First-principles data

1. Ca2ZnWO6 (space group I4/m, #87): HISS+SOC calculated direct gap Eg,dir 5.491 eV, hole conductivity effective mass (directional harmonic mean) 0.788 m_e
2. TaCu (space group Cmcm, #63): HSE06 hybrid DFT calculated VBM–CBM gap 0.00 eV
3. TiAuAg2 (space group I4/mmm, #139): PET-OMat-S (machine-learned potential) lowest zone-center optical phonon frequency (negative if imaginary) 101.7 cm-1
4. ordered Si0.5Sn0.5 (space group P6_3mc, #186): r2SCAN meta-GGA lowest zone-center optical phonon frequency (negative if imaginary) 37.43 cm-1
5. VS2 (space group R-3m), +0.8% biaxial strain in the (0001) plane: rVV10 lowest zone-center optical phonon frequency (negative if imaginary) 175.4 cm-1
6. cubic perovskite SrFeO3 (space group Pm-3m, #221), -3% equibiaxial strain in (110): HSE06 hybrid DFT magnetic moment per atom 0.80 μB/atom [experimental value: unstrained SrFeO3 (Pm-3m): saturation moment per atom 0.7 μB (in a saturating field, 4 K, pulsed-field magnetization along [111])]
7. TaWNb2P4 (space group Fmm2, #42): PET-OMat-S (machine-learned potential) shear modulus (VRH average) 127.1 GPa, E_VRH 313.2 GPa, polycrystalline Poisson's ratio ν (Hill average) 0.232, polycrystalline longitudinal elastic wave velocity vl 6.386 km s⁻¹, polycrystalline shear wave velocity 3.774 km s⁻¹, ΘD (elastic) 497.3 K
8. Na2GeCl4 (space group Cmmm, #65): revTPSS calculated VBM–CBM gap 3.28 eV
9. W2IrNi (space group Pmmm, #47): WC average volume per atom 14.0 A^3/atom
10. FePt2Zn (space group P4/mmm, #123): r2SCAN+rVV10 magnetic moment per atom 0.93 μB/atom
11. Cu2CaSiSe4 (space group I-42m): HSE06 hybrid DFT lowest zone-center optical phonon frequency (negative if imaginary) 42.80 cm-1
12. V5Ag (space group P2/m, #10): HSE06 hybrid DFT average volume per atom 13.7 A^3/atom
13. CrCuTe4 (space group P2/m, #10), +3% equibiaxial strain in (100), other strain components zero: MACE-MPA-0 (machine-learned potential) E_strain 11.15 meV atom⁻¹, average in-plane stress (σxx + σyy)/2 (tensile > 0) 2.095 GPa
14. C2CuN2S2 (space group P2_1/c, #14): r2SCAN+D3(BJ) (remark: without LO-TO splitting) highest optical phonon frequency at Γ 2174 cm-1
15. Cs2ZnSnCl6 (space group Fm-3m): HSE06 hybrid DFT calculated VBM–CBM gap 2.74 eV
16. ordered Si0.5Ge0.5 (space group Imm2, #44), -1.6% equibiaxial strain in (001): GFN1-xTB (tight binding) average volume per atom 23.9 A^3/atom